Task: estimate the r2SCAN result for Hf3MoZn2 (space group Fd-3m).
Answer: formation enthalpy 0.00 eV per atom

Q: What does the study of adsorption in HSE06 (starting from r2SCAN's structures) give for YHfN2 (10-14) (space group R-3m)?
A: The HSE06-calculated hydrogen adsorption energy ΔE_H is -0.29 eV.

Task: estimate the HSE06 result for Sr2Pt(OH)8 (space group P21/c).
Answer: formation enthalpy -1.46 eV per atom

Q: What does r2SCAN give for Gd3InSi (010) (space group Cmmm)?
A: The workfunction is 3.09 eV.

Task: estimate the r2SCAN result for Sr5FeMo4O15 (space group C2/m).
Answer: formation enthalpy -2.62 eV per atom

Q: What does r2SCAN+rVV10 give for La3RhBi (space group Pnma)?
A: The shear elastic modulus is 24 GPa and the Young's modulus of elasticity is 62 GPa.

Q: What does the study of adsorption in HSE06 (starting from r2SCAN's structures) give for HfTi4N4 (001) (space group I4/m)?
A: The HSE06-calculated hydrogen adsorption energy ΔE_H is -0.48 eV, the adsorption energy E_ads of OH calculated with the HSE06 hybrid functional is -1.59 eV and the HSE06 adsorption energy difference E_ads(H) − E_ads(OH) is 1.11 eV.

Task: estimate the r2SCAN+rVV10 result for Ag8Cd4TiSi3Te8Se8 (space group C2).
Answer: bulk modulus K 45 GPa

Task: estimate the LDA result for ordered TiGe0.5Si1.5 (space group C2221).
Answer: volume 13.9 Å³ per atom

Q: What does r2SCAN+rVV10 give for CdAs2 (space group I4122)?
A: The E_form of the lowest-energy stoichiometric antisite pair is 2.37 eV.

Task: estimate the r2SCAN result for U3Fe4Ge4 (space group Immm).
Answer: formation enthalpy -0.29 eV per atom

When CdSe2O5 (C2/c) is measured, the volume is 14.89 Å³/atom (298 K, diffraction).
Q: What does r2SCAN give for CdSe2O5 (space group C2/c)?
A: The volume is 15.2 Å³ per atom.